First-principles data

When ScLiS2 [I41/amd] is calculated with DFT-PBE, the calculated Eg is 1.30 eV.
When U2Rh3Si5 [Ibam] is calculated with DFT (r2SCAN), the volume is 16.6 A^3/atom.
When NiNbS2 [P63mc] is calculated with DFT (r2SCAN) (remark: the magnetic order is undecided), the maximum on-site magnetic moment is 0.29 Bohr magnetons, the Js is 0.07 T, the Fermi-level spin polarization magnitude is 35 % and the ferromagnetic stabilization energy relative to the lowest competing magnetic order is 1 meV per magnetic atom.
We ran DFT (r2SCAN) on PbPt2Y2 [P4/mbm] and found that its formation energy from the elements is -1.14 eV/atom.
We ran DFT (r2SCAN) on BaSr2O2(O2) [Immm] and found that its formation energy from the elements is -2.52 eV/atom.
When potassium aluminum sulfate [P-3] is calculated with hybrid DFT (HSE06), the formation energy from the elements is -1.98 eV/atom.
When lithium pyrosilicate [P-421m] is calculated with r2SCAN+rVV10, the calculated Eg is 5.53 eV.
We ran r2SCAN+U on MoCr2O6 [P21212] and found that its D_calc is 5.34 g/cm^3.
When Ir4Rh3Fe9 [Pm-3m] is calculated with DFT (r2SCAN), the D_calc is 12.28 g/cm^3, the formation energy with respect to competing phases is 11 meV per atom and the energy of cohesion is 5.62 eV/atom.
We ran DFT (r2SCAN) on Pb2HgPdBa [P4/nmm] and found that its volume is 28.6 A^3/atom.
We ran DFT (r2SCAN) on TcKF6 [R-3] and found that its volume is 14.6 A^3/atom.
When PdIF [Pca21] is calculated with rev-vdW-DF2, the volume is 21.1 A^3/atom.
We ran DFT (r2SCAN) on a (01-12) slab of Nd2TeS2 [P-3m1] and found that its γ_surf is 0.55 J m⁻².
We ran DFT (r2SCAN) on KMo2Br5F2 [C2] and found that its volume is 26.2 A^3/atom.
We ran DFT (r2SCAN) on MnLi2OSe [Imma] and found that its calculated Eg is 1.28 eV.
When BiAgOBr2 [P4/nmm] is calculated with r2SCAN+rVV10, the volume is 22.1 A^3/atom.
When Ta2HfUC4 [R-3m] (nonmagnetic calculation) is calculated with DFT (r2SCAN), the formation energy from the elements is -0.76 eV/atom.
When Fe2MnSi2 [P4/m] is calculated with DFT-PBE, the formation energy from the elements is -0.40 eV/atom.
When VCs5P2Br2 [P42/mmc] is calculated with DFT (r2SCAN), the formation energy from the elements is -1.03 eV/atom.
We ran DFT (r2SCAN) on CuRb3C4 [R-3m] and found that its magnetic moment per atom is 0.00 Bohr magnetons per atom.
We ran hybrid DFT (HSE06) on LuBaF5 [P4/mmm] and found that its calculated Eg is 8.75 eV.
We ran DFT (r2SCAN) on Ir2CeB2 [Fddd] and found that its calculated Eg is 0.00 eV. Experimentally, it has a band gap of 0 eV (a metal, no gap).
When GaReGe [I4mm] is calculated with DFT (r2SCAN), the calculated Eg (direct) is 0.56 eV.
When HgRh2Ce [Fm-3m] is calculated with DFT-PBE, the formation energy from the elements is -0.49 eV/atom.
We ran DFT-PBE on PbPd2Gd [Fm-3m] and found that its D_calc is 11.45 g/cm^3, its formation energy with respect to competing phases is 27 meV per atom, its energy of cohesion is 4.18 eV/atom and its total DOS at the Fermi energy is 0.59 per eV per atom.
When PdY2Ge6 [Amm2] is calculated with DFT (r2SCAN), the volume is 20.0 A^3/atom.
When Ba2PI [R-3m] is calculated with DD-RSH-CAM with spin-orbit coupling, the calculated Eg is 2.34 eV.
When FeLaCaO4 [P4/nmm] is calculated with r2SCAN+U+rVV10, the maximum on-site magnetic moment is 3.80 Bohr magnetons, the Js is 0.00 T and the ferromagnetic stabilization energy relative to the lowest competing magnetic order is -241 meV per magnetic atom.
When Ba2LiNaF6 [I4/m] is calculated with DFT (r2SCAN), the calculated Eg is 7.14 eV.
We ran r2SCAN+rVV10 on Os4LaNaP4 [P4/mmm] and found that its D_calc is 10.43 g/cm^3, its formation energy with respect to competing phases is 41 meV per atom, its energy of cohesion is 6.02 eV/atom and its total DOS at the Fermi energy is 0.35 per eV per atom.
When NbScSe2 [P63/mmc] (nonmagnetic calculation) is calculated with DFT (r2SCAN), the K0 is 118 GPa.
When Cu2CoO3 [Pmmn] is calculated with hybrid DFT (HSE06), the calculated Eg (direct) is 3.20 eV. Experimentally, Cu2CoO3 (Pmmn) has a band gap of 1.34 eV (nanostructure, diffuse reflectance).